Within MACE-MPA-0 (machine-learned potential), Ni4PtGe (P-6m2) is found to have a lowest optical phonon frequency at Γ (imaginary shown as negative) of -32.14 cm-1. fluorite-type NiSi2 was studied in GGA-PBE, where its average volume per atom equals 13 A^3/atom. Experiment gives it a volume of 13.17 Å³/atom (diffraction). ZrBeSi (P63/mmc) (-1.5% biaxial strain in the (10-10) plane) was studied in r2SCAN meta-GGA, where its unit-cell edge length c equals 7.140 Å, its volumetric mass density equals 5.000 g/cm3, its average nearest-neighbour interatomic distance equals 2.351 Å, its min. Zr–1NN distance equals 2.774 Å, its longest Zr bond length in the first coordination shell equals 2.821 Å and its lattice strain perpendicular to the (10-10) planes equals 0.756 %. When unstrained ZrBeSi (filled NiAs type, P63/mmc) is measured, a = 3.71, c = 7.19 Å (X-ray diffraction) and the density is 4.95 g/cm³ (X-ray diffraction). Within GGA-PBEsol, wurtzite AlN (P63mc) is found to have a ΔH_f of -1.4 eV atom⁻¹. Experiment gives it a formation enthalpy of -318 kJ/mol (298 K, Kubaschewski thermochemical tables). Within GGA-PBE, an ultrathin sheet of VSnS4 (at the lattice parameters of VSnSe4) (remark: doubtful) is found to have a magnetization M of 0.1 μB/atom. Within LDA+U, tetragonal CdCrF4 (I4/mcm) (+4.5% shear deformation between [110] and [001]) is found to have a magnetization M of 0.7 μB/atom. Within GGA-PBEsol, monoclinic LaScTa2O8 (Cm) (+2% biaxial strain in (001), no Poisson relaxation) is found to have an average nearest-neighbour interatomic distance of 1.994 Å, a min. La–1NN distance of 2.383 Å and a longest La bond length in the first coordination shell of 2.685 Å. Within PET-OMat-S (machine-learned potential), tetragonal CaGa2Si2 (P4mm) is found to have an average volume per atom of 24 A^3/atom.